Formula & Symmetry & expt. & Functional & Result \\
\hline
Ag$_{2}$CaO$_{2}$ & I4$_{1}$/amd & - & r2SCAN & magnetization M 0.0 μB/atom \\
KMnO2 & Pmn21 & - & r2SCAN+U+rVV10 & maximum local magnetic moment 3.30 Bohr magnetons; spontaneous magnetization 0.00 T; ferromagnetic stabilization energy relative to the lowest competing magnetic order -46.9 meV per magnetic atom \\
LiCr$_{2}$As$_{3}$ & P6$_{3}$/mcm & - & PBE & average volume per atom 17 A^3/atom \\
K$_{2}$PtBr$_{6}$ & P2$_{1}$/c & K2PtBr6 (Fm-3m): volume 30.80 Å³/atom (diffraction) & r2SCAN+D3 & average volume per atom 30 A^3/atom \\
YPdSb & P63mc & - & r2SCAN & magnetization M 0.0 μB/atom \\
LiLu$_{2}$RuO$_{6}$ & P2$_{1}$/c & - & r2SCAN & calculated energy band gap 1.2 eV \\
RbAg$_{2}$NbS$_{4}$ & Ama2 & - & HSE06 & calculated minimum direct band gap 2.75 eV \\
Li3FeF6 & P21/c & - & r2SCAN+U & calculated energy band gap 3.9 eV \\
NaNO$_{3}$ & C2/c & NaNO3 (R-3c): volume 12.48 Å³/atom (293 K, diffraction) & r2SCAN & average volume per atom 13 A^3/atom \\
WSe$_{2}$ & P31m & WSe2 (P63/mmc): density 9.32 g/cm³, cohesive energy 5.13 eV per atom (heats of formation) & PBE & calculated density 7.55 g/cm3; E$_{hull}$ (compound itself excluded from the hull) 148 meV/atom; cohesive energy (E$_{coh}$) 4.96 eV/atom \\
LiEuBr$_{3}$ & Pnma & - & r2SCAN & formation energy -2.1 eV/atom \\
VMn4B2P & I4/mcm & - & r2SCAN & magnetization M 1.0 μB/atom \\
ordered Mg$_{0.75}$Cd$_{0.25}$Te & P$\bar{4}$m2 & - & r2SCAN+rVV10 & magnetization M 0.0 μB/atom \\
K$_{3}$Na$_{2}$Lu$_{7}$O$_{13}$ & Pmn2$_{1}$ & - & r2SCANh & calculated energy band gap 5.2 eV \\
La$_{3}$Al & I$\bar{4}$ & La3Al (hexagonal, P63/mmc): density 5.971 g/cm³ (X-ray density) & r2SCAN & calculated density 5.54 g/cm3; E$_{hull}$ (compound itself excluded from the hull) 77 meV/atom; cohesive energy (E$_{coh}$) 4.03 eV/atom; density of states at the Fermi level 1.24 per eV per atom \\
AuK2RbSi4 & Pmmn & - & r2SCAN+rVV10 & magnetization M 0.0 μB/atom \\
CaGeF$_{6}$ & Pna2$_{1}$ & - & DD-r2SCANH with spin-orbit coupling & calculated energy band gap 13.1 eV \\
KLiHgS$_{2}$ & I$\bar{4}$m2 & - & HSE06 & calculated energy band gap 2.0 eV \\
KAcPoTe & P$\bar{6}$m2 & - & r2SCAN+rVV10 & formation energy -1.6 eV/atom \\
RhOF & Pmmn & - & r2SCAN+rVV10 & formation energy -1.3 eV/atom \\
KAuO$_{2}$ & Cmcm & - & r2SCAN & calculated minimum direct band gap 2.34 eV \\
Ca$_{2}$Pd$_{3}$Ga & R$\bar{3}$m & - & r2SCAN & magnetization M 0.0 μB/atom \\
K$_{2}$ZrSnS$_{4}$ & P2/c & - & HSE06 & calculated minimum direct band gap 1.94 eV \\
EuTiO$_{3}$ & I4/mcm & saturation moment per atom 1.346 μB (perovskite, slightly tetragonal at low temperature, powder, SQUID magnetometry) & r2SCAN & magnetization M 0.0 μB/atom \\
LaCrSe$_{3}$ & Pnma & - & r2SCAN & magnetization M 0.6 μB/atom \\
CsCoS$_{2}$ & Immm & - & r2SCAN & calculated density 3.69 g/cm3; cohesive energy (E$_{coh}$) 3.69 eV/atom \\
SrCd$_{4}$O$_{5}$ & I4/m & - & HSE06 & calculated minimum direct band gap 2.28 eV; calculated density 7.45 g/cm3; E$_{hull}$ (compound itself excluded from the hull) 4 meV/atom \\
lacunar spinel GaMo$_{4}$Se$_{8}$ & - & - & r2SCAN & calculated density 6.69 g/cm3; E$_{hull}$ (compound itself excluded from the hull) 13 meV/atom; cohesive energy (E$_{coh}$) 4.21 eV/atom \\
LiBaPO$_{4}$ & P6$_{3}$ & - & r2SCAN & calculated density 4.03 g/cm3; E$_{hull}$ (compound itself excluded from the hull) 8 meV/atom; cohesive energy (E$_{coh}$) 5.55 eV/atom \\
Si2O3Br2 & Cmcm & - & r2SCAN+rVV10 & calculated minimum direct band gap 5.31 eV \\
La$_{2}$CoSn$_{4}$ & Amm2 & - & r2SCAN & magnetization M 0.0 μB/atom \\
MnAlB$_{4}$ & P6/mmm & - & r2SCAN & average volume per atom 8 A^3/atom \\